DFT (r2SCAN) gives calcium ferrite-type Al2MgO4 (Pnma, no. 62) a computed least direct gap of 6.24 eV.
r2SCAN+rVV10 predicts that the (221) surface of CaO (Pm-3m) has an ionization energy of 4.1 eV.
DFT (r2SCAN) gives Ti4CO5 (C2) a density of 4.47 g/cm³, an energy above competing phases of 140 meV/atom, a cohesive energy of 6.72 eV/atom and a states at Fermi level of 0.38 per eV per atom.
hybrid DFT (HSE06) predicts that the magnesium aluminum sulfide MgAl2S4 (Fd-3m, no. 227) has a computed band gap of 3.5 eV. In experiments on MgAl2S4 (Pnma), the band gap is 4.33 eV (single crystal, 13 K, optical absorption).
r2SCAN+U predicts that Cu6GdO8Cl (Fm-3m, no. 225) (remark: the magnetic order is undecided) has a magnetic moment of 0.2 μB per atom.
DFT (PBEsol) predicts that the lanthanum indium antimonide La2InSb4 (P-4m2, no. 115) has a bulk modulus of 56 GPa.
r2SCAN+rVV10 gives Pb2P2S6 (P21/c, no. 14) a density of 4.78 g/cm³, an energy above competing phases of -62 meV/atom and a cohesive energy of 3.73 eV/atom. When Pb2P2S6 (P21/c) is measured, the density is 4.66 g/cm³ (monoclinic).
DFT (r2SCAN) gives intermetallic TmNi3Ga2 (P6/mmm, no. 191) a formation energy of -0.6 eV per atom.
DFT (r2SCAN) predicts that ZnTi3N2 (P63/mmc) has a shear modulus of 118 GPa and a Young's modulus of 289 GPa.
DFT (r2SCAN) gives sinoite (Si2ON2) (remark: without LO-TO splitting) a highest zone-center phonon of 1080 cm⁻¹.
DFT (r2SCAN) gives the (101) surface plane of L10 AuPd a work function of 5.3 eV.
DFT (r2SCAN) predicts that Zr3TlS (Pm-3m) has a magnetic moment of 0.0 μB per atom.